First-principles data

Calculations on tetragonal copper nitroprusside (FeCuC₅N₆O) (+2.4% biaxial strain in the (001) plane, other dimensions held) with DSH yield a largest spin moment on one atom of 1.130 μB. With HSE06, we obtain for tetragonal SrZrO₂S in P4mm a calculated band gap of 4.20 eV. Calculations on cubic ScRhZn₄ intermetallic in F-43m (+2.4% uniaxial strain along [001], other dimensions held) with HSE06 yield a calculated band gap of 0.43 eV. With HISS, we obtain for orthorhombic TiAg intermetallic in Pmma (remark: doubtful) a volume of 17.6 Å³/atom. In the lab, TiAg (P4/mmm) shows a volume of 17.17 Å³/atom (diffraction).